First-principles data

| crystal | symmetry | case | theory | remark | result | measured |
|---|---|---|---|---|---|---|
| Cs2NaBiCl6 | #225 | - | r²SCANh | - | computed widest band gap in the vicinity of the Fermi level 4.780 eV; computed gap between the highest occupied and lowest unoccupied levels 4.780 eV | optical gap = 3.42 eV (UV-vis absorption) |
| Ni2AgIn2 (10-10) surface | #164 | 11.2 Å thick film | PET-OMat-S (machine-learned potential) | doubtful: the cell's symmetry or starting geometry may have kept it from a lower structure | surface energy 1.14 J m-2 | - |
| 2H-ZnS | - | Ta substituting for Zn, 1/18 substitution | r²SCAN+rVV10 | doubtful: the moment doesn't fit the electron count, so bands are partly filled on this k-mesh | computed widest band gap in the vicinity of the Fermi level 1.711 eV; computed gap between the highest occupied and lowest unoccupied levels 0.000 eV | undoped ZnS (2H, P63mc): band gap = 3.91 eV (2 K, gap at Gamma) |
| RuSn2 | #140 | Ca substituting for Sn, 1/16 substitution | DFT-r2SCAN | - | cell parameter a 6.393 Å; lattice parameter c 5.833 Å; mean dopant-site bond length (CN = 15) 3.285 Å; ΔV/V (per-atom volumes) 1.431 % | - |
| Cs2PdHgBr6 | #139 | Cl substituting for Br (next to 1 Pd), 1/24 substitution | DFT-r2SCAN | - | ΔE_sub -0.23 eV | - |
| La3Bi2S | #164 | - | HISS | - | computed E_gap 0.00 eV | - |
| PtNi2 | - | (001) film, ~11 Å thick, outermost Ni replaced by Cu | DFT-HSE06 | - | computed E_gap 0.00 eV | - |
| Ta3NbMn2Ru6 | I4mm | - | MACE-MPA-0 (machine-learned potential) | - | ΔH_f -0.27 eV/atom | - |